{"compound": "C54 Al2Ru", "system": "Mo-for-Ru substitution, 1/8 substitution", "method": "HSE", "remark": "doubtful: the moment doesn't fit the electron count, so bands are partly filled on this k-mesh", "calculated widest gap in the density of states around E_F [eV]": 0.336, "calculated E_gap (HOMO-LUMO) [eV]": 0.000, "total magnetic moment per cell [μ_B]": 1.75, "highest spin moment of any atom [μ_B]": 0.923, "measured": "undoped Al2Ru (Fddd): band gap 0.3 eV (polycrystal, 95% dense, Arrhenius fit of resistivity above 500 K)"}
{"compound": "HgPF6Br", "space_group": "P1", "system": "sheet, 1 layer", "method": "r2SCAN+D3(BJ)", "remark": "doubtful", "reciprocal of the direction-averaged inverse hole effective mass [m_0]": 0.937}
{"compound": "B6TaW2", "space_group": "R-3m", "method": "r²SCAN", "calculated band gap [eV]": 0.00}
{"compound": "(110) AlNiRh2 surface", "space_group": "Fm-3m", "system": "4.2 Å thick", "method": "HSE", "net magnetic moment μ [μB per atom]": 0.55}
{"compound": "Pt5VZn3", "space_group": "Imm2", "method": "MS-B86bl", "electronic density of states near the Fermi level (within about 0.4 eV) [states/eV per atom]": 0.611}
{"compound": "CuGaSi2O6", "space_group": "R3", "system": "neutral O vacancy (next to 1 Cu and 2 Si), 40-atom cell, from the pure elements", "method": "GGA-PBEsol", "formation energy [eV]": 4.22}
{"compound": "BiGaSnTe", "space_group": "R3m", "method": "LDA", "calculated band gap [eV]": 0.00}
{"compound": "Mo2Ti", "space_group": "I4/mmm", "method": "GGA-PBEsol", "electronic density of states near the Fermi level (within about 0.2 eV) [states/eV per atom]": 0.779, "average electron speed at the Fermi level [10⁵ m/s]": 4.964, "VRH shear modulus G [GPa]": 94.78, "E_Hill [GPa]": 247.2, "c11 [GPa]": 413.1, "c12 [GPa]": 106.6}
{"compound": "SrCaCu2F8", "space_group": "I-4", "system": "neutral H interstitial, 24-atom cell", "method": "GGA-PBEsol", "total magnetic moment per cell [μ_B]": 3, "highest spin moment of any atom [μ_B]": 0.664}
{"compound": "Hf4FePt", "space_group": "P4/mcc", "system": "neutral O interstitial, 24-atom cell, from the pure elements", "method": "LDA", "remark": "doubtful: it includes the strain energy of another functional's geometry", "formation energy [eV]": -5.39}
{"compound": "(100) Mg3SSe2 surface", "space_group": "Immm", "system": "3.8 Å thick", "method": "HSE", "calculated minimum direct energy gap [eV]": 3.024}
{"compound": "AuCuRhZn", "space_group": "F-43m", "method": "r2SCAN+D3(BJ)", "electronic density of states near the Fermi level (within about 0.4 eV) [states/eV per atom]": 0.274}
{"compound": "BaIn4Zn", "space_group": "Cmcm", "method": "GGA-PBEsol", "V/N [Å3/atom]": 26.0}
{"compound": "Co5Cu2", "space_group": "C2/m", "method": "BLYP", "calculated band gap [eV]": 0.00}
{"compound": "(11-20) AlAs3Ga4N2 surface", "space_group": "R3m", "system": "3.7 Å thick", "method": "HSE", "calculated minimum direct energy gap [eV]": 2.818}
{"compound": "La2O6ScY", "space_group": "P21/c", "method": "r²SCAN", "V/N [Å3/atom]": 14.3}
{"compound": "(110) Ge4HfTi surface", "space_group": "C2/m", "system": "5.9 Å thick", "method": "r²SCAN", "remark": "doubtful: it includes the strain energy of another functional's geometry", "E_surf [J/m^2]": 1.08}
{"compound": "Mn2Fe3Al4", "space_group": "P-3m1", "method": "GGA-PBEsol", "lowest optical-branch frequency at the BZ center (negative for an imaginary mode) [cm-1]": 137.6}
{"compound": "Ca2MgWN4", "space_group": "Pmn21", "method": "r²SCAN", "reciprocal of the direction-averaged inverse hole effective mass [m_0]": 2.175}
{"compound": "Al2AsSb", "space_group": "R-3m", "system": "(010) surface, 3.8 Å film", "method": "r²SCAN", "remark": "doubtful: the gap is so narrow that the bands may be crossed or inverted", "calculated minimum direct energy gap [eV]": 0.631}
{"compound": "(001) HfSeTe surface", "space_group": "F-43m", "system": "10.9 Å thick", "method": "HSE", "conduction band minimum below the vacuum level [eV]": 4.97}
{"compound": "LaFe2PN", "space_group": "Cmcm", "system": "Se substituting for P, 1 in 6", "method": "GGA-PBEsol", "remark": "doubtful", "a [angstrom]": 3.747, "unit cell dimension b [angstrom]": 10.56, "c [angstrom]": 6.751, "mean dopant-site bond length (CN = 6) [angstrom]": 2.435, "change in cell volume per atom [%]": 2.148}
{"compound": "(110) m-lanthanum niobate surface", "system": "4.9 Å thick", "method": "GGA-PBEsol", "E_surf [J/m^2]": 0.91}
{"compound": "BaGaBi", "space_group": "P3m1", "method": "HSE", "calculated band gap [eV]": 0.43}